DFT results

- tetragonal ZrPb2O4 (space group I4/mmm), at 12 GPa: TPSS theoretical band gap 1.84 eV
- Cd4AgAl3 (space group P4/mmm): r2SCAN+SOC theoretical band gap 0.00 eV
- cubic WO3 (space group Pm-3m): HSE06 theoretical band gap 1.69 eV [expt.: WO3 (P21/c): band gap = 2.8 eV (n-type)]
- LiBa4Ta3O12 (space group Im-3m): HSE06 theoretical band gap 4.48 eV
- triclinic Sn3Ga2Mg2 (space group P-1): GGA-PBEsol theoretical band gap 0.00 eV
- orthorhombic tridymite (SiO2) (space group C2221): HSE06 theoretical band gap 7.38 eV [expt.: SiO2 (phase not stated): band gap = 8.95 eV]
- monoclinic SbAs5S3Se6 (space group Cm), uniaxially strained by +1.5% along [100]: HSEsol theoretical band gap 0.92 eV
- monoclinic Ga2STe2 (space group C2/m), shear strain of +2.4% between the [001] and [010] directions: rev-vdW-DF2 theoretical band gap 0.73 eV
- titanite-type CaGe2O5 (space group C2/c), shear strain of +5.4% between the [100] and [010] directions: PBEsol0 theoretical band gap 5.25 eV
- monoclinic C8H8Br4 (space group P21/c), +2.25% (001) biaxial strain, out-of-plane dimension fixed: TPSSh theoretical band gap 4.34 eV
- triclinic Sn3Ba8GeP8 (space group P1), (001)-plane biaxial strain: -0.8%: HSE06 theoretical band gap 0.84 eV
- Ru7Al (space group I4/mmm): GGA-PBEsol theoretical band gap 0.00 eV
- rhombohedral MgB2GeO6 (space group R-3), shear strain of +4.5% between the [1-100] and [0001] directions: evGW0@r2SCAN theoretical band gap 7.92 eV
- rhombohedral Mg5Hg2S4Se3 (space group R3m), (11-20)-plane biaxial strain: +3%: HSE06 theoretical band gap 0.99 eV
- tetragonal PbCo4Sc5 (space group P4/mmm): GGA-PBEsol theoretical band gap 0.00 eV
- MoWO6, sheet, strained +1.6% along both in-plane axes: HSE12s theoretical band gap 3.20 eV
- VReSe3Te (space group Pm), -3% biaxial strain in the (001) plane: vdW-DF theoretical band gap 0.00 eV
- Hf2ZrSiC4 (space group P3m1), P3m1 order with 30% unlike pairs: HSE06 theoretical band gap 1.77 eV
- CH6BF4N3 (space group R3m), at 4 GPa: GLLB-SC theoretical band gap 8.87 eV [expt.: CH6BF4N3 (R3m) at ambient pressure: optical gap = 6.42 eV (UV transmission cut-off edge)]
- monoclinic C4Te6 (space group P21/c), at 2 GPa: r2SCAN+D3(BJ) theoretical band gap 0.18 eV
- rhombohedral N (space group R-3c), at 1 GPa: HSE06+D3 theoretical band gap 9.19 eV [expt.: N2 (Pa-3): optical gap = 8.5 eV (film, 6 K, VUV absorption)]
- CsCl-type FeCo, uniaxially strained by -0.8% along [001]: PBEsol+DMFT theoretical band gap 0.00 eV [expt.: unstrained FeCo (phase not stated): band gap = 0 eV (metallic, no gap)]
- Sc3CoGa3Ge2 (space group P-62m), +1.5% uniaxial strain along [1-100]: HSE12s theoretical band gap 0.00 eV
- triclinic Cu4P3S4 (space group P-1): HSE06 theoretical band gap 1.99 eV
- tetragonal PbF2 (space group P4/nmm): GGA-PBEsol theoretical band gap 3.88 eV [expt.: PbF2 (phase not stated): band gap = 5.8 eV (300 K)]
- trigonal NbCrMo2N4 (space group P-3m1): optB88-vdW theoretical band gap 0.00 eV
- rhombohedral In2LaNaI6 (space group R3), -4.5% [0001] uniaxial strain, lateral dimensions fixed: HSE06 theoretical band gap 3.40 eV
- chalcopyrite AlAgSe2, uniaxially strained by -0.5% along [001]: HSE06 theoretical band gap 2.33 eV [expt.: unstrained AlAgSe2 (I-42d): band gap = 2.7 eV (powder, diffuse reflectance)]
- trigonal NiPtCoSi6 (space group P3m1): HSE12s theoretical band gap 0.00 eV
- trigonal ZrTeSe (space group P-3m1): rVV10 theoretical band gap 0.00 eV
- monoclinic Cu2As2O7 (space group C2/m): HSEsol theoretical band gap 3.03 eV
- orthorhombic InAgAu4 (space group Cmmm): HISS theoretical band gap 0.00 eV